Computed values

Crystal & Symmetry & System & Theory & Remark & Highest Γ-point phonon frequency [cm⁻¹] & measured \\
\hline
Cd4CCl4 & I4/mmm & - & SevenNet-l3i5 (machine-learned potential) & without LO-TO splitting & 412 & - \\
trigonal InGaP$_2$ (indium gallium phosphide) & P3m1 & +4.5% biaxial strain in (0001), no Poisson relaxation & GFN1-xTB (tight binding) & without LO-TO splitting & 332 & unstrained InGaP2 (alloy, F-43m): highest zone-centre phonon 372 cm⁻¹ (infrared transmission) \\